DFT results

Crystal  Space group  Case  Functional  Volume [Å³/atom]  experiment
KMg4SbBi2  P4/mmm, #123  +2.4% uniaxial deformation along [001]  PET-OMAD-S (machine-learned potential)  30.9  -
Al2Ga4N4SbP  Cm, #8  -  SOGGA  14.3  -
Sn2GePb5  Cmm2, #35  ε_biax = +2% in the (001) plane  PET-OMAD-S (machine-learned potential)  37.6  -
L12 Rh3V  -  +1.2% uniaxial deformation along [001]  HSE06  13.3  unstrained Rh3V (Pm-3m): volume = 13.55 Å³/atom (diffraction)